First-principles data

We ran HSE on Co2AlSi in Immm and found that its DOS near EF (about ±0.4 eV) is 0.203 states/eV per atom, its spin polarization near the Fermi level is 24.91 % and its highest spin magnetic moment among all atomic sites is 0.928 Bohr magnetons.

We ran r²SCAN on intermetallic Pt5Au in #123 (biaxially strained by -2.4% in the (001) plane) and found that its volume per atom is 15 A^3/atom.

When Ta2WCN2 in #8 is calculated with PET-MAD-S 1.6 (machine-learned potential), the volume per atom is 11 A^3/atom.

When AlInSbBi in Pmm2 (-2.4% biaxial strain in the (010) plane, other dimensions held) is calculated with vdW-DF2, the lowest q = 0 optical phonon frequency ν_opt (minus sign if imaginary) is 31.48 cm-1.

We ran r²SCAN on B3 CaSe and found that its volume per atom is 35 A^3/atom.

We ran GGA-PBEsol on the tantalum germanide Ta2Ge in #139 (in the unit cell of Ta2Sn) and found that its DOS near EF (about ±0.2 eV) is 0.487 states/eV per atom and its mean Fermi speed is 5.078 10⁵ m/s.

We ran r²SCAN on AlNi4Sb in F-43m (on the lattice of MgNi4Sb) and found that its average nearest-neighbor distance ⟨dNN⟩ is 2.538 angstrom and its mean bond length between the Al site and its 16 nearest neighbours is 2.853 angstrom.

When δ-AuSn is calculated with GGA-PBEsol, the basal-plane resistivity scaling figure of merit (ρ0λ) is 10.43 10⁻¹⁶ Ω m² and the ρλ product along [001] is 12.01 10⁻¹⁶ Ω m².

When Sb2O2Se in I4/mmm is calculated with SCAN (remark: doubtful: the gap is so narrow that the bands may be inverted), the average electron effective mass is 0.19 m₀.

When Zr3GeO8 in #121 ([001]–[110] shear strain: +0.75%) is calculated with r²SCAN (remark: without LO-TO splitting), the maximum zone-center phonon frequency (no LO-TO splitting) is 764 cm-1.

When intermetallic WNi2Au in #123 (in the unit cell of WNi2Cu) is calculated with r²SCAN, the intrinsic resistivity at 300 K is 8 μΩ·cm.

When Al4PAs2Sb in #82 is calculated with PET-OMAD-S (machine-learned potential) (remark: without LO-TO splitting), the maximum zone-center phonon frequency (no LO-TO splitting) is 387 cm-1.

When the barium ruthenium nickel oxide BaRuNiO6 in #149 is calculated with HSE, the volume per atom is 14 A^3/atom.

When the iron oxide Fe2O3 in #167 is calculated with BEEF-vdW, the volume per atom is 9 A^3/atom. As measured, it has a volume of 10.04 Å³/atom (diffraction).

We ran AM05 on MgHgGe2As4 in I-4 and found that its E_f is -0.1 eV per atom.

When intermetallic Ta3Tl in #123 (under an applied pressure of 1.5 GPa) is calculated with HISS, the computed electronic band gap is 0.0 eV.

We ran EAM (force field) on TaW4 in R-3m (remark: without LO-TO splitting) and found that its maximum zone-center phonon frequency (no LO-TO splitting) is 204 cm-1.

When the potassium gallium oxide KGaO2 in #122 is calculated with SevenNet-0 (machine-learned potential) (remark: without LO-TO splitting), the maximum zone-center phonon frequency (no LO-TO splitting) is 719 cm-1.

When Tl2MgGeS4 in I-42m is calculated with HSE, the volume per atom is 25 A^3/atom.

We ran PET-OMat-S (machine-learned potential) on Al3BP3Sb in Pmm2 and found that its G_Hill is 41.90 GPa, its VRH Young's modulus is 107.4 GPa, its Hill-averaged Poisson ratio is 0.281, its empirical-model Hv is 6.326 GPa, its polycrystalline P-wave velocity is 6.631 km s⁻¹ and its transverse elastic wave velocity in the polycrystal is 3.657 km s⁻¹.

We ran DFT-LDA on CdInGaSe2Te2 in #5 (under an applied pressure of 1 GPa) and found that its computed smallest valence-to-conduction band gap at the same k-point is 0.867 eV.

We ran r²SCAN on Sr4SnS5 in I4/mmm (remark: doubtful) and found that its average electronic part of the relative permittivity is 6.808 and its long-wavelength index of refraction (isotropic average) is 2.609.

When GaSbAs2 in #166 (in the unit cell of GaAlAs2) is calculated with SOGGA, the basal-plane resistivity scaling figure of merit (ρ0λ) is 8.972 10⁻¹⁶ Ω m² and the ρλ product along [001] is 8.092 10⁻¹⁶ Ω m².

When Ti2V4CN5 in #156 is calculated with PET-OMat-S (machine-learned potential), the lowest q = 0 optical phonon frequency ν_opt (minus sign if imaginary) is 106.9 cm-1.